DFT results

crystal & space group & system & method & remark & result & experiment \\
\hline
tetragonal Cu$_2$WTe$_4$ & I$\bar{4}$2m & - & r²SCAN+rVV10 & - & E$_f$ -0.06 eV/atom & - \\
cubic Hf$_6$TiN$_8$ & Fm$\bar{3}$m & - & r2SCAN meta-GGA & - & calculated band gap 0.00 eV & - \\
Ac4Pd2ThTe8 & I-4 & - & r²SCAN+rVV10 & - & E$_f$ -1.56 eV/atom & - \\
SrF2 & Pnma & - & r2SCAN meta-GGA & - & magnetic moment 0.00 μB/atom & - \\
monoclinic CdZn$_3$(SeH)Se$_3$Cl(0 0 1) surface & P2$_1$/m & - & HSE06, as a correction to r²SCAN+rVV10 & about 1.1 eV less on a face of like energy & ionization energy of the lowest-energy surface (HSE06) 7.19 eV; electron affinity (EA) from the HSE06 hybrid functional 4.58 eV & - \\
trigonal MgCd$_3$Sb$_8$Si$_2$Br$_{16}$ & P3m1 & hydrogen interstitial & the study of a defect (r²SCAN+rVV10, against HSE06's band edges) & - & defect formation energy E$_f$ (E$_F$ at midgap, most favorable chemical potentials) 1.44 eV & - \\
SnV4O12 & R-3 & - & HSE06 hybrid DFT & - & calculated band gap 3.31 eV & - \\
orthorhombic niobium digermanide & Cmcm & - & r2SCAN meta-GGA & - & ρ 7.87 g/cm3; energy relative to competing phases 148 meV per atom; cohesive energy 4.91 eV/atom; N(E$_F$) 0.51 per eV per atom & NbGe2 (CrSi2 type, P6222): density = 8.295 g/cm³ (X-ray density) \\
BaHf12P15 & P-62m & (0001) surface & r2SCAN meta-GGA & - & surface formation energy 0.46 J m⁻² & - \\
tetragonal NaBa$_4$O$_4$ & I4/m & - & r2SCAN meta-GGA & - & calculated band gap 0.13 eV & - \\
hexagonal RaMnO$_3$ & P6$_3$/mmc & - & r²SCAN+U & - & shear modulus μ 32 GPa; Young's modulus (Y) 86 GPa & - \\
cubic Mg$_5$Sn$_3$P$_6$Te$_2$ & I$\bar{4}$3m & - & r²SCAN+rVV10 & - & shear modulus μ 24 GPa; Young's modulus (Y) 63 GPa & - \\
Mo2Ge2C & P63/mmc & (0001) surface & r2SCAN meta-GGA & - & surface formation energy 1.09 J m⁻² & - \\
V3Ru8Al3Sn2 & Pm-3m & (210) surface & r²SCAN+rVV10 & - & surface formation energy 2.96 J m⁻² & - \\
tetragonal oxovanadium(V) phosphate & P4/n & - & r2SCAN meta-GGA & - & magnetic moment 0.00 μB/atom & - \\
rhombohedral lithium metaantimonate & R$\bar{3}$ & - & r²SCAN+rVV10 & - & atomic volume 11.1 A^3/atom & LiSbO3 (Pnna): volume = 10.78 Å³/atom (diffraction) \\
tetragonal Ti$_2$VSi$_2$ & P4/mbm & - & DFT (PBEsol) & - & ρ 4.75 g/cm3; energy relative to competing phases 54 meV per atom; N(E$_F$) 0.51 per eV per atom & - \\
cubic Heusler Ni$_2$MnGa & - & - & DFT (PBEsol) & - & largest site-resolved magnetic moment 3.19 μB; magnetization 1.00 T; absolute spin polarisation at the Fermi level 28 %; FM stabilisation energy against the most favourable competing order 70 meV per magnetic atom & ordered moment = 2.27 μB (for Mn, 230 K, Mn on Mn site), saturation magnetisation = 0.603 T (Heusler, 290 K) \\
tetragonal LiTiO$_2$ & I4$_1$/amd & - & r2SCAN meta-GGA & - & bulk modulus B 174 GPa & - \\
orthorhombic Ba$_2$La$_2$GeSe$_3$ & Pmma & - & r²SCAN+rVV10 & - & bulk modulus B 51 GPa & - \\
triclinic YSc$_8$GaS$_{10}$ & P$\bar{1}$ & - & r2SCAN meta-GGA & - & atomic volume 20.3 A^3/atom & - \\
orthorhombic CaTi$_4$SiN$_3$ & Pmma & - & r2SCAN meta-GGA & - & atomic volume 14.6 A^3/atom & - \\
MgGa2GeN4 & I-42m & - & derived from a search for surface states (r²SCAN) & may differ on a face or cut of like energy & surface band gap as a percentage of the bulk gap at the semi-local level 80 % & - \\
Ca2Ta2O7 & Fd-3m & - & r²SCAN+rVV10 & - & ρ 6.53 g/cm3; cohesive energy 7.09 eV/atom & - \\